| crystal | space group | system | method | remark | volume per atom [Å3/atom] | observed |
|---|---|---|---|---|---|---|
| In7N2PAs4 | Imm2 | - | DFT (PBEsol) | - | 23.6 | - |
| Mo2Si | I4/mcm | - | PET-OMat-S (machine-learned potential) | - | 14.6 | - |
| AlB2-type hafnium diboride | P6/mmm | - | WC | - | 9.8 | volume = 9.90 Å³/atom (diffraction) |
| Cu4P3S4 | P-1 | - | MACE-MPA-0 (machine-learned potential) | - | 19.0 | - |
| BaNiO3 (barium nickelate) | P6_3mc | - | HISS | doubtful | 13.0 | volume = 13.20 Å³/atom (diffraction) |
| MgZnS2 | P3m1 | - | AM05 | - | 21.0 | - |
| VW4Si3 | I4/mcm | - | DFT (r2SCAN) | - | 13.9 | - |
| Ni5PbAs | P4/mmm | - | DFT (r2SCAN) | - | 13.2 | - |
| LaGe4C4 | P-6m2 | - | DFT (PBEsol) | - | 19.4 | - |
| HfMo3N4 | C2/m | - | DFT (PBEsol) | - | 10.2 | - |
| Ca2TiO4 | I4/mmm | - | DFT (PBEsol) | - | 12.3 | - |
| chalcopyrite magnesium silicon phosphide | - | - | DFT (r2SCAN) | - | 20.8 | volume = 20.65 Å³/atom (diffraction) |
| Nb2NiAl3 | P63/mmc | +2.4% biaxial strain in the (10-10) plane | MACE-MPA-0 (machine-learned potential) | - | 15.6 | - |
| BaSrSe2O8 | P-3m1 | - | SevenNet-0 (machine-learned potential) | - | 19.4 | - |
| HfAlGe | Cmcm | +0.75% biaxial strain in the (001) plane | PET-OMat-S (machine-learned potential) | - | 18.2 | - |
| Ag3Cu2NiSn2 | R3m | - | SevenNet-l3i5 (machine-learned potential) | - | 16.8 | - |